Computed values

In the lab, HfN (Fm-3m) shows a volume of 11.53 Å³/atom (diffraction). DFT (PBE) predicts that rock salt hafnium(III) nitride has an average volume per atom of 11.7 A^3/atom.
DFT (PBEsol) gives Sc<sub>2</sub>NbVAl<sub>4</sub>Sb<sub>4</sub> (C222) an average distance between Nb and its 14 nearest neighbours of 3.132 Å.
DFT (PBEsol) gives the (0 0 1) face of perovskite barium zirconium trisulfide (Pnma) (6.9 Å film) an EA of 4.39 eV.
DFT (PBEsol) predicts that the (11-20) face of MgAu<sub>2</sub>PbSn<sub>2</sub> (R3m) (6.9 Å film) has an electron work function of 4.15 eV.
EAM (force field) gives CoCu<sub>3</sub> (Pm-3m) a G<sub>VRH</sub> of 55.78 GPa, a polycrystalline Young's modulus (Hill) of 146.3 GPa, a highest phonon frequency at q = 0 for the cell used in the calculation of 289.3 cm-1, a mixing energy relative to Co and Cu in the Fm-3m structure of 22.75 meV/atom, a Hill-averaged Poisson ratio of 0.312 and a v<sub>L</sub> (polycrystal) of 4.785 km s⁻¹.
TPSS gives Sb substituting for Pb (site 3 of 3) in Pb6SeTe5 (P-3m1) (1 in 18) a calculated largest gap near E<sub>F</sub> of 0.587 eV and a calculated electronic gap between occupied and empty levels of 0.000 eV.
PBE+D3(BJ) gives Sb<sub>2</sub>AsPO<sub>8</sub> (Pm) an average volume per atom of 14.3 A^3/atom.
PET-OMat-S (machine-learned potential) predicts that ordered In<sub>0.2</sub>Ga<sub>0.6</sub>Al<sub>0.2</sub>P (R3m) has an elastic stiffness constant C<sub>44</sub> of 38.89 GPa, a Hill-averaged Poisson ratio of 0.249, an empirical-model Hv of 6.603 GPa, a v<sub>L</sub> (polycrystal) of 5.845 km s⁻¹, a polycrystalline transverse sound velocity of 3.380 km s⁻¹ and a Θ<sub>D</sub> (elastic) of 399.0 K.
HSE06 hybrid DFT predicts that a two-dimensional structure of ordered NbTe<sub>0.25</sub>S<sub>0.75</sub>Se has a calculated electronic band gap of 0.00 eV.
MACE-MPA-0 (machine-learned potential) gives a neutral N vacancy defect (site 1 of 2) in ordered Ga<sub>0.5</sub>Al<sub>0.5</sub>N (Pmc2<sub>1</sub>) (32-atom cell, from the pure elements) a formation energy of 4.37 eV.
HSE06 hybrid DFT gives In<sub>2</sub>AlPSb<sub>2</sub> (Imm2) a calculated electronic band gap of 0.88 eV.
PET-OMat-S (machine-learned potential) predicts that TiCuAl4 (P4/nmm) has an average volume per atom of 18.2 A^3/atom.
PET-MAD-S 1.6 (machine-learned potential) gives ordered Al<sub>0.125</sub>Ga<sub>0.875</sub>As<sub>0.5</sub>Sb<sub>0.5</sub> (P3m1) an E<sub>f</sub> of -0.30 eV atom⁻¹.
DFT-LDA gives VHfS4 (P2/m) (remark: doubtful) an average volume per atom of 17.7 A^3/atom.
PBE+U gives a Ta substitutional on Mo in manganese(II) molybdate (MnMoO<sub>4</sub>) (P2/c) (1 in 4) (remark: not the ground state) a largest on-site spin moment of 3.612 μB.
DFT (PBE) gives the (0 1 0) face of ordered HgS<sub>0.5</sub>Se<sub>0.5</sub> (Cm) (10.6 Å film) a calculated electronic band gap of 0.74 eV.
r2SCAN meta-GGA predicts that the (0 0 1) face of Ti<sub>2</sub>CN (Pmmn) (12.0 Å film) has an electron work function of 3.88 eV.
PBE+D3(BJ) gives ordered Mg<sub>0.5</sub>Cd<sub>0.5</sub>ClBr (Cm) an average volume per atom of 25.7 A^3/atom.
DFT (PBEsol) predicts that the (0 0 1) face of Ni<sub>3</sub>In<sub>2</sub>Bi<sub>2</sub> (C2/m) (10.2 Å film) has an electron work function of 3.94 eV.
DFT-LDA predicts that a neutral O vacancy (next to 2 Nb and 1 Ti) in HfNbTi2O8 (Pmmm) (36-atom cell) has an average DOS within approximately ±0.4 eV of the Fermi level of 0.298 states/eV per atom.
DFT (PBEsol) gives the (1 1 0) face of periclase (magnesium monoxide) (7.4 Å film) an average nearest-neighbor distance of 2.038 Å, a film thickness measured between the outermost atomic centers of 5.871 Å and a minimum atomic pair distance r<sub>min</sub> of 2.010 Å.
DFT (PBEsol) predicts that the (11-20) surface of MgZnO2 (R3m) (9.8 Å film) has an ionization energy of 5.32 eV.
DFT (PBE) predicts that the (1 0 0) face of C54 titanium disilicide (Fddd) (6.0 Å film) has an average nearest-neighbor distance of 2.490 Å, a film thickness measured between the outermost atomic centers of 4.772 Å and a minimum atomic pair distance r<sub>min</sub> of 2.454 Å.
DFT (PBEsol) predicts that the (11-20) surface of Ga2AsBi (R3m) (8.5 Å film) has an EA of 3.91 eV.
DFT (PBE) gives the (001) surface of Ruddlesden-Popper Sr2TiO4 (I4/mmm) (18.8 Å film) (remark: doubtful: it includes the strain energy of another functional's geometry) an E<sub>surf</sub> of 0.61 J m⁻².
DFT (PBEsol) gives GaInAlN<sub>3</sub> (C2/m) an average distance between In and its 6 nearest neighbours of 2.257 Å.
BLYP predicts that the (1 1 0) face of tetragonal zircon bismuth vanadium tetraoxide (I4<sub>1</sub>/amd) (10.5 Å film) has an EA of 4.97 eV.
DFT (PBEsol) predicts that a two-dimensional structure of Bi<sub>4</sub>Sb<sub>2</sub>Te<sub>4</sub>S<sub>5</sub> has an E<sub>f</sub> of -0.21 eV atom⁻¹.
PET-OMat-S (machine-learned potential) gives a Pd substitutional on Ag in L12 AgAu<sub>3</sub> (Pm-3m) (1 in 8) a substitution energy of -0.12 eV.
DFT (PBEsol) gives a (110) slab of WGeSi (about 9 Å thick, with Sn for the outermost Ge) an electron work function of 4.49 eV.
SevenNet-l3i5 (machine-learned potential) gives a neutral N vacancy defect (site 5 of 5) in YSc<sub>3</sub>AlN<sub>5</sub> (R3m) (30-atom cell, from the pure elements) a formation energy of 3.34 eV.
DFT (PBEsol) gives a vanadium substitutional on Zr in ordered PbZr<sub>0.5</sub>Ti<sub>0.5</sub>O<sub>3</sub> (I4mm) (1 in 4) a lattice parameter a of 5.617 Å, a c of 8.327 Å, an average bond length at the dopant site (6 nearest neighbors) of 2.002 Å and a relative change in mean atomic volume of -1.462 %.